NbVW2Si2C6 (No. 8) / DFT (r2SCAN) / theoretical band gap 0.00 eV
Ta3Pd2 intermetallic (No. 139), neutral palladium-site vacancy, supercell of 25 atoms, under palladium-rich conditions / PET-OMat-S (machine-learned potential) / defect formation energy 2.16 eV
TiNi4Al5 intermetallic (No. 123), cobalt dopant on a nickel site (site 2 of 2), site fraction 1/16 / rMS-RPBEl (remark: doubtful: it includes the strain energy of another functional's geometry) / substitution energy 0.30 eV
cesium silver rhodium fluoride (Cs2AgRhF6) (No. 225), (110) surface, 6.2 Å thick film / hybrid DFT (HSE06) / electron affinity 3.13 eV
niobium vanadium selenide (Nb2VSe4) (No. 12) / BEEF-vdW (remark: not the ground state) / net moment 0.31 μB/atom
Sc3Pd2Zn3 intermetallic (No. 189), (10-10) surface, 17.9 Å thick film / hybrid DFT (HSE06) / density of states within about 0.2 eV of the Fermi level 0.573 states/eV per atom
strontium tantalum niobium oxide (Sr2TaNbO6) (No. 123), neutral niobium-on-strontium antisite, periodic cell with 40 atoms / DFT (r2SCAN) / mean outward shift of the defect site's first shell of neighbours 0.063 Å / largest shift of a host atom 0.535 Å
B4N3P (Amm2), neutral P vacancy, 64-atom cell / DD-r²SCANH / theoretical widest gap near the Fermi level 1.466 eV / theoretical gap between filled and empty levels 1.466 eV / net spin moment of the cell 1 μB / largest spin moment on one atom 0.169 μB
lithium gallium silicide (LiGaSi) (No. 216), (110) surface, 4.1 Å thick film / hybrid DFT (HSE06) / electron affinity 3.24 eV
Mg2YSnN (P4/mmm), neutral Y vacancy, 30-atom cell / DFT (PBEsol) / density of states within about 0.4 eV of the Fermi level 0.301 states/eV per atom
tantalum niobium carbide (Ta3NbC4) (No. 166) / DFT (PBEsol) / bulk modulus 339 GPa
W3MoS5Te3 (No. 156), scandium dopant on a tungsten site (site 1 of 3), site fraction 1/9 / optB88-vdW (remark: doubtful: the moment doesn't fit the electron count, so bands are partly filled on this k-mesh) / theoretical gap between filled and empty levels 0.000 eV
Rb3Tl2AgO2S (No. 115) / MS0 / volume 30.5 Å³/atom
lanthanum tin telluride (La5SnTe4) (No. 87), (110) surface, 14.4 Å thick film / DFT (PBEsol) / density of states within about 0.2 eV of the Fermi level 0.574 states/eV per atom
V4MoIr5 intermetallic (No. 123) / DFT (r2SCAN) / volume 13.9 Å³/atom
tantalum nickel silicide (Ta2NiSi2) (No. 12) / BLYP / density of states within about 0.4 eV of the Fermi level 0.293 states/eV per atom
(100) SrAgTeF surface (No. 129), 6.4 Å thick film / DFT (PBEsol) / theoretical band gap 0.55 eV
BaCaIrGa intermetallic (No. 160) / DFT (PBEsol) / density of states within about 0.2 eV of the Fermi level 0.725 states/eV per atom / mean Fermi velocity 2.602 10⁵ m/s / shear modulus (Hill average) 8.28 GPa / Young's modulus (Hill average) 22.47 GPa / elastic constant C11 67.55 GPa / elastic constant C12 47.38 GPa
LaBiO3 (P21/c), (010) surface, 6.3 Å film / HISS+SOC / ionization energy 5.97 eV
La3CuSiSe7 (P63), Br substituting for Se (site 2 of 3), 1 in 14 / DFT (PBEsol) / substitution energy 0.74 eV
Co3Ni5 intermetallic (No. 25), neutral nickel-site vacancy (site 3 of 5), periodic cell with 32 atoms / DFT (r2SCAN) / density of states within about 0.4 eV of the Fermi level 1.018 states/eV per atom / spin polarisation near the Fermi level -72.99 % / net spin moment of the cell 36.45 μB / largest spin moment on one atom 2.033 μB
(100) Cu2CdSiS4 surface (No. 121), 5.4 Å thick film / HISS / theoretical band gap 2.34 eV; vs measured: bulk Cu2CdSiS4 (Pmn21): band gap 2.52 eV (powder, UV/Vis/NIR diffuse reflectance)
Ir7Ga intermetallic (No. 225) / mBEEF / energy of formation -0.09 eV/atom
SrCdNi6O8 (Pm-3) / PET-OMAD-S (machine-learned potential) / transverse speed of sound in a polycrystal 3.457 km/s / elastic Debye temperature 532.4 K